First-principles data

[LDA] PtNi2Al3 (#65): electronic DOS in a window of about ±0.4 eV centered on the Fermi energy = 0.386 states/eV per atom
[PW91] In3P2Sb(100) slab (#119), 8.6 Å thick layer: electron affinity (EA) = 4.00 eV
[r2SCAN] fluorite-type NiSi2(110) slab, 9.6 Å thick layer: workfunction = 4.82 eV; vs experiment: NiSi2 (Fm-3m): work function = 5.03 eV
[PBEsol] TiNiSi2 (#123), Co incorporated on the Ni sublattice, substitution level 1/8: electronic DOS in a window of about ±0.4 eV centered on the Fermi energy = 0.544 states/eV per atom
[PBEsol] InAuSb2(11-20) slab (#156), 6.4 Å thick layer: E_surf = 0.27 J m-2
[PBE] Mo(001) slab, 6.3 Å thick layer: electronic DOS in a window of about ±0.2 eV centered on the Fermi energy = 1.290 states/eV per atom
[PET-OMat-S (machine-learned potential)] GaAlN2 (P3m1), neutral Al interstitial, under +1.6% of biaxial strain in the (0001) plane, 32-atom cell, from the pure elements: formation energy E_f = 7.83 eV
[LDA] 4H-SnS2 (P63mc), sheet, 2 layers: ionization energy = 6.88 eV; vs experiment: SnS2 (P-3m1): ionisation energy = 6.54 eV
[MACE-MPA-0 (machine-learned potential)] chalcopyrite CuAlSe2: average volume per atom = 22.3 Å³/atom; vs experiment: volume = 21.54 Å³/atom (diffraction)
[rSCAN] orthorhombic tridymite (SiO2) (#20), Ga incorporated on the Si sublattice, with 25% gallium: total magnetization of the cell = 1 μ_B, maximum atom-resolved spin moment = 0.304 μ_B
[PBE] HfNbMo2Co4Si4 (#6): average nearest-neighbor distance around Nb (CN = 11) = 2.733 Å, average nearest-neighbor distance around Hf (CN = 11) = 2.754 Å
[PBEsol] GaBAs2(11-20) slab (#160), 3.7 Å thick layer: electron affinity (EA) = 4.13 eV
[PBEsol] GaAl2Sb3, (11-20)-oriented slab, ~9 Å thick ({110} of the parent cubic lattice), outermost Sb replaced by As: electron affinity (EA) = 4.18 eV
[PBE] Cs5Sr2BiSb2(100) slab (#107), 6.0 Å thick layer (remark: doubtful: the cells may differ in a second way, such as a distortion that only some of them made, so their differences needn't come from the stated change): z_max − z_min of the slab's atomic positions = 9.367 Å
[PBEsol] Au9Cd3SnPb2 (#146) (remark: doubtful: the cell and its end members may not have kept one structure): energy relative to the composition-weighted average of Au3CdPb and Au3CdSn in their P3m1 forms = -1.530 meV per atom
[r2SCAN] Si2GeO6 (C2), Ga substituting for Si, 1 in 8 (remark: doubtful: it includes the strain energy of another functional's geometry): energy of substitution = 6.14 eV
[PBE] HfNbC2(110) slab (#123), 9.1 Å thick layer: workfunction = 3.53 eV
[PBEsol] Cs2SiF6 (#225), neutral Cu interstitial defect, 36-atom simulation cell: total magnetization of the cell = 0.998 μ_B, maximum atom-resolved spin moment = 0.317 μ_B
[PBEsol] hexagonal La2O2S(11-20) slab (#164), 10.2 Å thick layer (remark: doubtful: it includes the strain energy of another functional's geometry): E_surf = 0.95 J m-2
[r2SCAN] W3VO8 (#8) (remark: doubtful: it includes the strain energy of another functional's geometry): E_form = -2.02 eV per atom
[HSE06] SnBiSbTe4 (R3m), sheet, 2 layers (remark: doubtful): electron affinity (EA) = 4.36 eV
[WC] Cd3Hg3Se2Te4 (#1): calculated highest occupied to lowest unoccupied eigenvalue gap = 0.025 eV
[r2SCAN+D3(BJ)] Nb2W2SSe7 (Pm) (remark: doubtful): electronic DOS in a window of about ±0.4 eV centered on the Fermi energy = 0.349 states/eV per atom
[rSCAN] Na2SO4-V(010) slab, 4.9 Å thick layer: ionization energy = 6.82 eV